Calculated properties

When BaSc$_2$HfO$_6$ (P4/mmm, tetragonal) is calculated with PW91, the calculated minimum direct band gap is 1.643 eV. When Rh2Co4Ni (Imm2) (-2.4% biaxial strain in the (100) plane) is calculated with PET-OMat-S (machine-learned potential), the volume per atom is 11.5 A^3/atom. We ran rev-vdW-DF2 on GeSi$_7$ (P3m1, trigonal) (remark: doubtful: it includes the strain energy of another functional's geometry) and found that its formation enthalpy is 0.03 eV per atom. We ran optB88-vdW on CuGaTe$_2$ (R3m, rhombohedral) and found that its formation enthalpy is -0.05 eV per atom. When CuGaTe2 (I-42d) is measured, the formation enthalpy is -168.2 kJ/mol. When RbAgIn$_2$Br$_8$ (P-1, triclinic) (under 4 GPa pressure) is calculated with HSE06@PBE, the calculated minimum direct band gap is 2.124 eV. When a free-standing 2D crystal of TaS$_2$ is calculated with CHGNet 0.3.0 (machine-learned potential) (remark: without LO-TO splitting), the top zone-centre optical mode is 336 cm⁻¹. We ran PET-OMAD-S (machine-learned potential) on In$_2$GaP$_3$ (I-4m2, tetragonal) (fixed In$_2$GaAs$_3$ cell) (remark: without LO-TO splitting) and found that its top zone-centre optical mode is 294 cm⁻¹. When FeSn2 (I4/mcm) (no spin) is calculated with DFT (PBEsol), the electronic density of states near the Fermi level (within about 0.4 eV) is 1.160 states/eV per atom and the total energy with respect to the ferromagnetically initialised solution is 182.7 meV per Fe atom. We ran DFT (PBEsol) on K$_2$TaNbO$_6$ (P4/mmm, tetragonal) and found that its frequency of the lowest Γ-point optical mode (negative values denote imaginary frequencies) is -172.5 cm⁻¹, its average high-frequency dielectric constant is 6.019 and its static refractive index n(0) averaged over directions is 2.453. In the lab, KTa0.5Nb0.5O3 (alloy) shows a refractive index of 2.275 (film, at 488 nm). We ran DFT (r2SCAN) on orthorhombic Ca2YMn3O7 (No. 47) and found that its largest on-site spin moment is 4.050 μ_B. We ran DFT (PBE) on Ge$_{3}$PbSSeTe$_{2}$ (No. 6) and found that its density ρ is 6.017 g/cm3, its average distance from each atom to its closest neighbor is 2.722 Å, its lattice parameter along the a axis is 6.126 Å, its cell length b is 4.159 Å, its c is 8.617 Å and its conventional-cell β is 95.88 °. When Zn$_3$PbTe$_4$ (P6$_3$mc, hexagonal) is calculated with DFT (PBE), the effective mass of electrons is 0.16 mₑ. We ran r²SCAN+SOC on AuTl$_3$ (Pm-3n, cubic) (remark: doubtful) and found that its electronic density of states near the Fermi level (within about 0.2 eV) is 0.376 states/eV per atom. We ran hybrid DFT (HSE06) on wurtzite BeO ((0001) biaxial strain, ε$_∥$ = +3.6%, ε$_⊥$ = 0) and found that its calculated band gap is 8.49 eV. As measured, unstrained BeO (wurtzite, P63mc) has a band gap of 10.6 eV. When LiNb$_2$O$_5$ (Cmmm, orthorhombic) (uniaxial [010] strain of +0.75%) is calculated with optB88-vdW, the volume per atom is 12.4 A^3/atom. We ran AM05 on La$_2$TiAl$_3$O$_9$ (Cmmm, orthorhombic) (remark: doubtful: it includes the strain energy of another functional's geometry) and found that its formation enthalpy is -3.09 eV per atom. When VNbC$_2$ (P4/mmm, tetragonal) (fixed ZrNbC$_2$ cell) is calculated with PET-OMAD-S (machine-learned potential), the C44 is 120.0 GPa, the Poisson's ratio (Voigt–Reuss–Hill average) is 0.215, the aggregate compressional wave velocity V$_P$ is 7.016 km s⁻¹, the transverse wave speed c$_T$ in a polycrystalline solid is 4.227 km s⁻¹ and the elastic-constant Debye temperature T$_D$ is 611.4 K. When Na$_2$CaV$_2$O$_7$ (I4/mmm, tetragonal) is calculated with PBE+U, the lattice parameter along the a axis is 3.855 Å and the c is 19.15 Å. We ran DFT (r2SCAN) on B$_{13}$C$_2$ (R-3m, rhombohedral) (under 8 GPa pressure) and found that its lattice parameter along the a axis is 5.592 Å, its c is 11.94 Å, its density ρ is 2.536 g/cm3, its average distance from each atom to its closest neighbor is 1.614 Å and its C-site bond length averaged over the 4 nearest neighbours is 1.548 Å. In experiments on B13C2 (rhombohedral, R-3m) at ambient pressure, a = 5.67, c = 12.19 Å (hexagonal axes). In experiments on B6.5C (alloy, R-3m) at ambient pressure, the density is 2.44 g/cm³ (X-ray). When bcc Li is calculated with PBEsol+D3(BJ), the C44 is 11.89 GPa and the Poisson's ratio (Voigt–Reuss–Hill average) is 0.369. Measurements on it find a C44 of 8.8 GPa (300 K) and a Poisson's ratio of 0.3734 (cubic, 298 K). When Ba$_2$Pd$_4$PSi$_3$ (P4mm, tetragonal) is calculated with PW91 (remark: doubtful: it includes the strain energy of another functional's geometry), the formation enthalpy is -0.72 eV per atom. When ZrHfMo$_4$N$_6$ (P-3m1, trigonal) (uniaxial [0001] strain of -1%) is calculated with DFT (PBEsol), the lattice parameter along the a axis is 2.901 Å, the c is 17.06 Å, the density ρ is 9.848 g/cm3, the average distance from each atom to its closest neighbor is 2.178 Å, the minimum distance from Hf to its nearest neighbors is 2.235 Å and the longest Hf bond length in the first coordination shell is 2.235 Å. We ran PET-OMat-S (machine-learned potential) on Ni6TiSi2 (P-6) (at 9 GPa) and found that its volume per atom is 10.9 A^3/atom. When Ta3W3N4 (P4mm) (+0.75% uniaxial strain along [001]) is calculated with optB88-vdW, the volume per atom is 11.9 A^3/atom.